Crystal  Symmetry  Method  Result  measured
MnP-type IrSi  Pnma  AM05  lattice constant a 5.527 Å; lattice constant b 3.197 Å; lattice constant c 6.281 Å  a = 5.558, b = 3.211, c = 6.273 Å (diffraction, on the paper's own axes)
orthorhombic SrPbO3  -  LDA  lattice constant a 5.959 Å; lattice constant b 8.240 Å; lattice constant c 5.791 Å  a = 5.951 Å (powder X-ray diffraction, on the paper's own axes)
Heusler Pd2HfIn  -  vdW-DF-cx  lattice constant a 6.510 Å  a = 6.53 Å (polycrystal, powder XRD)
LiEuPSe4  Ama2  PBE  lattice constant a 9.767 Å; lattice constant b 9.941 Å; lattice constant c 7.529 Å  a = 10.559, b = 10.415, c = 6.492 Å (crystal structure refinement, on the paper's own axes)
RbInS2  C2/c  vdW-DF3-opt2  lattice constant a 11.082 Å; lattice constant b 11.082 Å; lattice constant c 15.582 Å; cell angle β 100.28 degrees  a = 11.065, b = 11.064, c = 15.58 Å (single crystal, 153 K, single-crystal X-ray diffraction, on the paper's own axes)
Ba3Ta2Se9  P21/c  r2SCAN  lattice constant a 7.431 Å; lattice constant b 12.561 Å; lattice constant c 17.754 Å; cell angle β 97.16 degrees  a = 7.358, b = 12.374, c = 17.593 Å (monoclinic Ba3TM2Se9 type, 273 K, single-crystal XRD, on the paper's own axes)
sillenite-type Bi12SiO20  -  revTPSS  lattice constant a 10.096 Å  a = 10.104 Å (cubic, 296 K)
OsTe2  Pa-3  HSE06  lattice constant a 6.398 Å  a = 6.38 Å (C2 (pyrite type), diffraction)
Mo5Ge3  P63/mcm  r²SCAN+D4  lattice constant a 7.398 Å; lattice constant c 5.099 Å  -
perovskite SmCrO3  -  SCAN  lattice constant a 5.504 Å; lattice constant b 7.633 Å; lattice constant c 5.341 Å  a = 5.482, b = 7.632, c = 5.363 Å (orthorhombic perovskite, Pnma setting, powder XRD, on the paper's own axes)
AgBiP2S6  P-1  optB86b-vdW  lattice constant a 6.407 Å; lattice constant b 7.171 Å; lattice constant c 9.588 Å; cell angle α 92.24 degrees; cell angle β 91.44 degrees; cell angle γ 95.36 degrees  a = 6.383, b = 7.144, c = 9.537 Å (single crystal, 298 K, single-crystal X-ray diffraction, on the paper's own axes)
huntite-type GdFe3(BO3)4  -  optB86b-vdW  lattice constant a 9.606 Å; lattice constant c 7.578 Å  a = 9.52, c = 7.544 Å (297 K, diffraction)